Computed values

Mg2ZnPN [P4/mmm] by HSE06 hybrid DFT -> computed minimum direct band gap 1.17 eV, calculated density 3.78 g/cm³, E_hull (compound itself excluded from the hull) 187 meV atom⁻¹
Na3 Ta1 Te4 [No. 217] by r2SCAN+rVV10 -> net magnetization 0.00 μB/atom
barium cadmium pyrophosphate [No. 2] by r2SCAN+rVV10 -> calculated density 4.79 g/cm³, E_hull (compound itself excluded from the hull) -23 meV atom⁻¹, crystal binding energy relative to isolated atoms 5.42 eV/atom
F1 Ga1 Te1 [No. 58] by r2SCAN meta-GGA -> high-frequency dielectric constant 5.59
europium ditelluride [No. 139] by r2SCAN+rVV10 -> E_f -1.33 eV/atom
Be5 Lu1 [No. 191] by r2SCAN meta-GGA -> net magnetization 0.00 μB/atom
Cl3 Hg1 In1 Te1 [No. 11] by HSE06 hybrid DFT -> computed bandgap energy 3.15 eV
vacancy-ordered double perovskite rubidium hexachlorotellurate [No. 225] by the Bethe-Salpeter equation (on r2SCAN's bands) -> Bethe-Salpeter binding energy E_b of the first singlet exciton 0.836 eV, energy offset ΔE of the lowest optically bright exciton from the lowest singlet state 0.000 meV, total oscillator strength per unit volume of the lowest-energy bright exciton 1.48 per nm³, polarization-maximized oscillator strength of the lowest bright excitonic transition 1.5 per nm³, exciton singlet–triplet splitting 1056.8 meV
thortveitite-type scandium pyrogermanate [No. 12] by r2SCAN meta-GGA (remark: without LO-TO splitting) -> top zone-centre optical mode 1032 cm^-1
Ge1 O8 Ti1 Zr2 [No. 82] by r2SCAN meta-GGA -> E_f -3.17 eV/atom
Ag1 Cl2 Cs1 [No. 63] by r2SCAN+rVV10 -> calculated density 4.47 g/cm³, E_hull (compound itself excluded from the hull) -10 meV atom⁻¹, crystal binding energy relative to isolated atoms 3.16 eV/atom
anatase titanium dioxide by HSE06 hybrid DFT -> computed minimum direct band gap 3.97 eV; vs experimental value: smallest direct gap = 3.5 eV (anatase)
Cs1 Nb1 O6 W1 [No. 46] by DD-r2SCANH with spin-orbit coupling -> computed bandgap energy 4.94 eV; vs experimental value: Cs1 Nb1 O6 W1 (alloy, Fd-3m): band gap = 3.5 eV (diffuse reflectance)
O4 Sc1 Ti2 [No. 139] by r2SCAN meta-GGA -> average volume per atom 10.5 Å^3/atom
MgSnN2 [R-3m] by r2SCAN meta-GGA -> DOS effective mass of electrons m_de 0.201 m_e, minimum directional electron effective mass 0.199 m_e, m*_e along the heaviest axis 0.221 m_e, smallest direct gap between the first and second conduction bands near the band edge 2.16 eV, hole DOS mass 5.798 m_e, lowest hole effective mass in any crystal direction 0.884 m_e
SrMg2Pd [Cmcm] by r2SCAN meta-GGA -> average 700–1350 nm optical absorption per particle volume for a small spherical nanoparticle in water 4.3 μm² per μm³, average 400–700 nm optical absorption per particle volume for a small spherical nanoparticle in water 33.9 μm² per μm³
Fe1 Ir1 Y1 [No. 74] by r2SCAN meta-GGA -> RMS Fermi velocity v_F,rms 4.26 10⁵ m/s, majority-spin plasma frequency squared minus minority-spin plasma frequency squared 1.3 eV²
B1 Hf2 N1 [No. 166] by DFT (PBEsol) -> thermal pressure coefficient at 300 K (PBEsol) 3.85 MPa/K, absolute value of the average CLTE at 300 K, calculated with PBEsol 5.6 ×10⁻⁶ K⁻¹
K2 S4 Se1 [No. 12] by r2SCAN+rVV10 (remark: without LO-TO splitting) -> top zone-centre optical mode 489 cm^-1
Sr4As2O [I4/mmm] by DFT (PBEsol) -> computed minimum direct band gap 1.14 eV
S1 Ti1 W1 [No. 129] by r2SCAN meta-GGA -> E_f -0.94 eV/atom
Cu3AlO2 [P-3m1] by rev-vdW-DF2 -> computed bandgap energy 0.00 eV
Ca1 Pb2 S4 Sr1 [No. 99] by r2SCAN meta-GGA -> DOS effective mass of electrons m_de 1.14 m_e, minimum directional electron effective mass 0.21 m_e, m*_e along the heaviest axis 10.04 m_e, interband spacing to the next-higher band at the electron band edge 0.08 eV, hole DOS mass 1.26 m_e, lowest hole effective mass in any crystal direction 0.22 m_e
scandium(III) selenide [No. 12] by a calculation of effective masses (r2SCAN on HSE06+D3's structure, without spin-orbit coupling) -> mean hole effective mass m_h* 0.46 m_e, DOS effective mass of electrons m_de 0.76 m_e, minimum directional electron effective mass 0.33 m_e, m*_e along the heaviest axis 0.62 m_e, interband spacing to the next-higher band at the electron band edge 1.42 eV, hole DOS mass 0.61 m_e
Co1 Cu1 O6 Sm2 [No. 148] by PBEsol, harmonic -> softest optical mode frequency at q = 0 in GGA-PBEsol (negative if unstable) 81 cm^-1, PBEsol wavenumber of the highest mode at q = 0 with no LO-TO correction 621 cm^-1, PBEsol-calculated frequency of the lowest-lying cell-doubling phonon (negative for an unstable mode) 63 cm^-1, PBEsol frequency of the most unstable phonon mode (negative, or 0 if no mode is unstable) 0 cm^-1, maximum phonon frequency (PBEsol) 628 cm^-1, PBEsol mean phonon frequency ⟨ω⟩ 309 cm^-1
K2BaGa9 [I-4m2] by DFT (PBEsol) -> net magnetization 0.00 μB/atom
Pd2BeSi [Fm-3m] by r2SCAN meta-GGA -> calculated density 8.33 g/cm³, E_hull (compound itself excluded from the hull) 97 meV atom⁻¹, crystal binding energy relative to isolated atoms 4.63 eV/atom, DOS at the Fermi level 0.32 per eV per atom
Br4 Hg1 Mn1 [No. 166] by r2SCAN+U+rVV10 (remark: the magnetic order is undecided) -> net magnetization 0.83 μB/atom
B2 Be1 C1 Sc2 [No. 187] by DFT (PBEsol) -> line resistivity at 8 nm linewidth and 300 K (square cross-section) 21.1 uOhm cm
Hf2BeSiTe [P-6m2] by phonons alone in r2SCAN, at 300 K -> mean free path of conduction electrons at 300 K with the r2SCAN meta-GGA 19.6 nm
C3 Ca3 S1 [No. 11], NM calculation by r2SCAN meta-GGA -> calculated density 2.44 g/cm³
Li1 Se1 Tl1 [No. 129] by r2SCAN meta-GGA -> average volume per atom 24.4 Å^3/atom